Computed values

| compound | space group | system | observed | method | computed minimum direct energy gap [eV] |
|---|---|---|---|---|---|
| rhombohedral Cs$_{4}$MgAs$_{2}$Cl$_{12}$ | R$\bar{3}$m | +1% equibiaxial strain in (10$\bar{1}$0), other strain components zero | - | DFT (PBEsol) | 3.148 |
| InAlN2 | R3m | - | Al0.5In0.5N (alloy, wurtzite, P63mc): optical gap = 2.56 eV (film, sputtered on sapphire, degenerate n-type 10^20-10^21 cm-3, Burstein-Moss shifted) | GLLB-SC | 1.878 |
| monoclinic Cd$_{5}$S$_{4}$Se | Cm | (010) biaxial strain, ε = +2% | - | PBE0@PBE | 2.259 |
| LaLuAl2O6 | I-42m | +1% biaxial strain in the (001) plane | - | DFT (PBEsol) | 3.919 |
| alpha-quartz SiO$_{2}$ | P3$_{2}$21 | - | SiO2 (P42/mnm): optical gap = 8.75 eV (single crystal, 290 K, optical absorption threshold) | DFT (PBE) | 6.621 |
| monoclinic Os$_{2}$P$_{2}$NCl | Pc | - | - | HSE06@PBE | 1.146 |
| GaTaCl8 | P2 | - | - | LAK | 3.238 |
| PbHgZnS3 | P3m1 | - | - | PBE0@PBE | 2.323 |